DFT results

formula & space group & case & functional & result & experiment \\
\hline
YCu2 & Fmmm & non-spin-polarized & r2SCAN meta-GGA & density 6.67 g/cm³; cohesive energy 4.21 eV/atom; states at Fermi level 0.527 per eV per atom & - \\
NbPtGe & Pnma & compare: elements & DFT-LDA & calculated band gap in LDA 0.00 eV & band gap 0 eV (metallic, no gap) \\
Sr2InPaO6 & I4/m & - & DFT (PBE) & calculated least direct gap 3.32 eV & - \\
Ca3Rh5As & R-3m & - & r2SCAN+rVV10 & net moment 0.00 μB per atom & - \\